Calculated properties

| formula | space group | case | method | volume [Å³/atom] | measured |
|---|---|---|---|---|---|
| MoTe$_4$Br | P$\bar{1}$, triclinic | - | r2SCAN+rVV10 | 31 | - |
| ZnAl2Se4 | I-4 | - | HSE06 | 24 | volume = 23.58 Å³/atom (diffraction) |
| Li$_3$AlF$_6$ | C2, monoclinic | - | GGA-PBEsol | 10 | - |
| Ag$_3$F$_2$ | Immm, orthorhombic | - | r²SCAN | 14 | - |
| In$_2$SiS$_4$ | P2, monoclinic | - | r2SCAN+rVV10 | 26 | - |
| BaPt$_2$Cd$_2$ | I4/mmm, tetragonal | - | GGA-PBEsol | 23 | - |
| Li2InBTe4 | I-4 | - | r²SCAN | 29 | - |
| MoAl$_3$ | Immm, orthorhombic | no spin | r²SCAN | 15 | MoAl3 (Cm): volume = 15.11 Å³/atom (diffraction) |
| MoI$_2$F$_6$ | Fmmm, orthorhombic | - | optB86b-vdW | 20 | - |
| Lu(IO$_3$)(OH)$_2$ | P1, triclinic | - | r2SCAN+rVV10 | 14 | - |
| CsBrCl$_4$ | C2/m, monoclinic | - | r²SCAN | 34 | - |
| RbNbO$_2$Br$_2$ | Amm2, orthorhombic | - | r²SCAN | 24 | - |
| Rb$_2$TeI$_2$Cl$_4$ | I4/mmm, tetragonal | - | r2SCAN+rVV10 | 34 | - |
| B1 RbBr | - | - | r2SCAN+rVV10 | 40 | volume = 40.65 Å³/atom (diffraction) |
| Cs$_2$Na$_2$ZrTe$_4$ | C222, orthorhombic | - | r2SCAN+rVV10 | 43 | - |
| RhTeBr | Pnma | - | r²SCAN | 25 | - |